TaMo (Pm-3m)
functional: MS2
cell volume per atom: 16.4 A^3/atom

Ga2AsSb (R3m)
functional: r2SCAN
cell volume per atom: 25.8 A^3/atom

cubic LaAlO3 (Pm-3m), +0.8% biaxial strain in the (001) plane
functional: HSE06@PBE
theoretical Eg^dir: 5.243 eV
measured: unstrained LaAlO3 (perovskite, R-3c): band gap 5.6 eV

Al2GaSb3 (P3m1), uniaxially strained by -1.2% along [0001]
functional: PBE
E(ε) − E(0): 1.248 meV atom⁻¹
σ_uniaxial (tensile > 0): -1.071 GPa

Ge3N4 (I-43d)
functional: PBE
remark: without LO-TO splitting
highest phonon wavenumber at q = 0 (without LO–TO splitting): 811 1/cm
measured: Ge3N4 (Fd-3m): highest zone-centre phonon 854 cm⁻¹ (polycrystal, Raman)

TaHfN (Pm), Pm ordering, 42% unlike pairs
functional: MACE-MPA-0 (machine-learned potential)
energy per atom referenced to the Pm-ordered phase with 50% unlike pairs: 5.288 meV atom⁻¹

L12 Au3Pd, uniaxially strained by +1.5% along [001]
functional: TPSS
remark: doubtful
density of states within about 0.2 eV of the Fermi energy: 0.312 states/eV per atom

Zn2SO (Cm)
functional: WC
effective mass of electrons: 0.16 m_0